Q: What does HISS give for the (110) face of TiVO4 (space group I41md) (11.4 Å film)?
A: The ionization potential is 7.44 eV.

Task: estimate the PBEsol+DMFT result for the Cr_{Ga} defect in delafossite AgGaO2 (space group R-3m) (25% Cr).
Answer: maximum PM-phase persistent d-shell moment 2.941 μB and largest instantaneous d-shell magnetic moment 3.076 μB

Q: What does DFT (LDA) give for Sb substituting for Se (next to 1 Cu and 2 In) in CuIn4AlSe8 (space group P-42m) (1 in 16) (remark: doubtful: it includes the strain energy of another functional's geometry)?
A: The substitution energy is 1.43 eV.

Q: What does DFT-PBEsol give for the (11-20) surface of MgCd2STe2 (space group P3m1) (4.4 Å film)?
A: The ionization potential is 5.81 eV.

Q: What does DFT-PBEsol give for the V_{O} (q = 0) defect in Mg2Sc6CO (space group Fm-3m) (40-atom cell, from the pure elements)?
A: The E_f is 6.59 eV.

Q: What does DFT-PBEsol give for the (100) face of MgMnGe (space group P4/nmm) (5.7 Å film)?
A: The net spin moment is 0.82 μB/atom.

Task: estimate the DFT-HSE06 result for the Sn_{Nb} defect in Zr2Nb3Fe (space group R-3m) (1 in 12).
Answer: electronic DOS in a window of about ±0.4 eV centered on the Fermi energy 0.585 states/eV per atom

Task: estimate the DFT-r2SCAN result for TaRuCoAl (space group F-43m).
Answer: lattice parameter a 6.060 Å

Q: What does HISS give for La5Ru2Zn (space group Fmmm)?
A: The electronic DOS in a window of about ±0.4 eV centered on the Fermi energy is 0.765 states/eV per atom.

Task: estimate the HSE03 result for Hf7ZrN6 (space group Pm).
Answer: electronic DOS in a window of about ±0.4 eV centered on the Fermi energy 0.277 states/eV per atom

Q: What does DFT-PBEsol give for the Mg_{In} defect in rock-salt InN (25% Mg)?
A: The electronic DOS in a window of about ±0.4 eV centered on the Fermi energy is 0.515 states/eV per atom.

Q: What does DFT-PBEsol give for SrNa2SeS (space group C2/m)?
A: The direction-averaged hole mass mh (harmonic mean) is 0.767 m0 and the mixing energy relative to SrNa2S2 and SrNa2Se2 in the P-3m1 structure is 6.414 meV/atom.

Q: What does BEEF-vdW give for the Pb_{Sn} defect in Zr5Sn3P (space group P63/mcm) (1 in 12) (remark: doubtful: it includes the strain energy of another functional's geometry)?
A: The substitution energy is 0.85 eV.

Task: estimate the DFT-r2SCAN result for the (001) face of pyrite-type LiO2 (7.2 Å film).
Answer: electronic DOS in a window of about ±0.2 eV centered on the Fermi energy 0.935 states/eV per atom

Task: estimate the HSE06+D3 result for a sheet of Sn2Se3Te (space group Pm) (2 layers).
Answer: ⟨dNN⟩ 2.734 Å, thickness between the outermost atoms 9.818 Å and average layer spacing d_avg 6.473 Å

Q: What does AM05 give for Au5Cu (space group P4/mmm)?
A: The electronic DOS in a window of about ±0.2 eV centered on the Fermi energy is 0.264 states/eV per atom.

Q: What does DFT-PBEsol give for a neutral Cd vacancy (site 2 of 3) in Cd5STe4 (space group I-4m2) (30-atom cell, from the pure elements)?
A: The E_f is 2.57 eV.

Q: What does DFT-HSE06 give for Fe5CoRh2 (space group I4/mmm) (remark: doubtful: it includes the strain energy of another functional's geometry)?
A: The heat of formation is -0.40 eV atom⁻¹.

Q: What does DFT-PBEsol give for the (001) face of LaTiO3 (space group C2/m) (11.7 Å film)?
A: The ionization potential is 2.62 eV.

Q: What does DFT-PBEsol give for the V_{K} (q = 0) defect (site 1 of 2) in K3HfTa2O9 (space group P-3m1) (45-atom cell, from the pure elements)?
A: The E_f is 4.69 eV.

Task: estimate the vdW-DF3-opt2 result for the (101) surface of CdO (space group I4/m) (10.4 Å film) (remark: doubtful: it includes the strain energy of another functional's geometry).
Answer: surface energy γ 0.58 J/m²
As measured, CdO (Fm-3m) has a mean surface energy of 0.5 J/m² (rough surface enthalpy from heat of dissolution of powder, heat of solution calorimetry).

Q: What does GFN1-xTB (tight binding) give for the Si_{Ge} (q = 0) defect in GeSi5 (space group C2) (48-atom cell)?
A: The computed max. energy gap near EF is 0.304 eV and the computed highest occupied to lowest unoccupied eigenvalue gap is 0.304 eV.

Q: What does DFT-PBEsol give for D022 TaAl3 (space group I4/mmm)?
A: The electronic DOS in a window of about ±0.4 eV centered on the Fermi energy is 0.185 states/eV per atom.

Q: What does DFT-PBEsol give for a (10-10) thin film of HfRhAs (about 11 Å thick (on the ordered crystal's own axes))?
A: The electron work function is 3.74 eV.

Task: estimate the DFT-PBEsol result for Ca2NbN3 (space group C2/c).
Answer: direction-averaged hole mass mh (harmonic mean) 0.557 m0, arithmetic mean of the Voigt and Reuss shear moduli 51.88 GPa, Young's modulus (Voigt–Reuss–Hill average) 136.7 GPa, Poisson's ratio νH in the Hill approximation 0.317, vL (polycrystal) 7.013 km/s and polycrystalline transverse sound velocity 3.627 km/s

Task: estimate the MACE-MPA-0 (machine-learned potential) result for Zr2Ti2TeSe4S3 (space group Pm) (remark: doubtful: it includes the strain energy of another functional's geometry).
Answer: mixing energy relative to ZrTiSe2S2 and ZrTiTe2Se2 in the P2/m structure 2.425 meV/atom

Task: estimate the WC result for the La_{In} (q = 0) defect in La2Zn2In (space group P4/mbm) (30-atom cell).
Answer: electronic DOS in a window of about ±0.4 eV centered on the Fermi energy 0.894 states/eV per atom

Task: estimate the SCAN+rVV10 result for the Pt_{Rh} (q = 0) defect in Mg3RhPt2In3 (space group P31m) (54-atom cell, from the pure elements) (remark: doubtful: it includes the strain energy of another functional's geometry).
Answer: E_f -0.49 eV

Q: What does DFT-PBEsol give for the (010) face of In2CrTeO8 (space group Cmmm) (10.3 Å film)?
A: The net spin moment is 0.17 μB/atom.

Q: What does DFT-PBEsol give for the (110) face of MgSc2Zn (space group P4mm) (11.1 Å film)?
A: The electron work function is 3.40 eV.

Q: What does DFT-r2SCAN give for the (11-20) surface of alpha-Fe2O3 (space group R-3c) (9.4 Å film)?
A: The ionization potential is 5.91 eV.
Experiment gives Fe2O3 (hematite (alpha, corundum type), R-3c) an ionisation energy of 6.6 eV (film, photoelectron spectroscopy).

Task: estimate the DFT-r2SCAN result for Ta5Fe (space group C2/m).
Answer: average volume per atom 16.8 Å³ per atom